Simulation summary

According to PBEsol, ordered Sn0.5Ge0.5Se (#12) ([0001] axis strained uniaxially by +1%) has a volume of 23.8 Å^3/atom.
According to PET-MAD-S 1.6 (machine-learned potential), Ga5AlAs2Sb4 (#5) has a volume of 26.8 Å^3/atom.
At the SevenNet-l3i5+D3(BJ) (machine-learned potential) level, C5H12O4 (I-4) (at 8 GPa) shows a volume of 6.0 Å^3/atom. In experiments on C5H12O4 (I-4) at ambient pressure, the volume is 7.49 Å³/atom (15 K, diffraction).
According to PBEsol, ordered Sn0.2Ge0.8Se0.2Te0.8 (#139) has a volume of 25.9 Å^3/atom.
At the r2SCAN+D3(BJ)-ATM level, Sr4Te3 (#166) ([1-100] axis strained uniaxially by -1.6%) shows a volume of 40.5 Å^3/atom.
According to r2SCAN, NbWMn2 (#123) (ordered P4/mmm structure with 33% unlike-atom pairs) has a volume of 13.7 Å^3/atom.
At the HSE12s+SOC level, CaAg (#221) shows a volume of 26.8 Å^3/atom. Measurements on CaAg (Cmcm) find a volume of 27.22 Å³/atom (diffraction).
According to HSE06, La2Ir3CuGa4 (P-4m2) (+2% biaxial strain in the (110) plane) has a volume of 19.0 Å^3/atom.
According to MACE-MPA-0 (machine-learned potential), WTa4 (#12) has a volume of 17.7 Å^3/atom.
At the HSE06 level, TiAg (#141) (remark: doubtful) shows a volume of 17.5 Å^3/atom. As measured, TiAg (P4/mmm) has a volume of 17.17 Å³/atom (diffraction).
At the PBEsol level, Bi2AsSeCl (#119) shows a volume of 27.0 Å^3/atom.
At the r2SCAN level, Ca4V3O10 (#139) shows a volume of 11.3 Å^3/atom.
According to PBEsol, KNbO3 (P4mm) has a volume of 12.8 Å^3/atom. Experiment gives it a volume of 12.98 Å³/atom (diffraction).
At the EAM (force field) level, CoPt4Ni8 (#12) shows a volume of 11.8 Å^3/atom.
At the HSE06 level, AlB2-type ZrB2 (P6/mmm) (-3% uniaxial strain along [1-100]) shows a volume of 9.9 Å^3/atom. In the lab, unstrained ZrB2 (P6/mmm) shows a volume of 10.18 Å³/atom (diffraction).
According to r2SCAN, Mo5Ge3 (I4/mcm) (at 4 GPa) has a volume of 14.8 Å^3/atom.
At the PBEsol level, Ca3SnF2 (#63) (under 1.5 GPa) shows a volume of 21.7 Å^3/atom.
According to LDA, BaAuP (P-6m2) has a volume of 24.4 Å^3/atom.
According to r2SCAN+D3(BJ), C12H8Br2AuN4 (P-1) (at 2.5 GPa) has a volume of 11.1 Å^3/atom.
At the PET-OMat-S (machine-learned potential) level, IrAg2CuAl4 (#156) shows a volume of 16.0 Å^3/atom.
At the rVV10 level, C7H6P2 (#4) shows a volume of 11.6 Å^3/atom.
According to r2SCAN, CdCeCu2 (#194) (remark: doubtful) has a volume of 19.5 Å^3/atom.
At the r2SCAN+rVV10 level, Lu4FeCd3 (#123) shows a volume of 21.8 Å^3/atom.
According to r2SCAN+D3(BJ), AuNCO (#148) has a volume of 17.3 Å^3/atom.